In the lab, Nd(OH)3 (P63/m) shows a formation enthalpy of -1403 kJ/mol (powder, 298.15 K, solution calorimetry). Within r2SCAN+rVV10, hexagonal Nd(OH)3 is found to have an E_form of -2.11 eV per atom.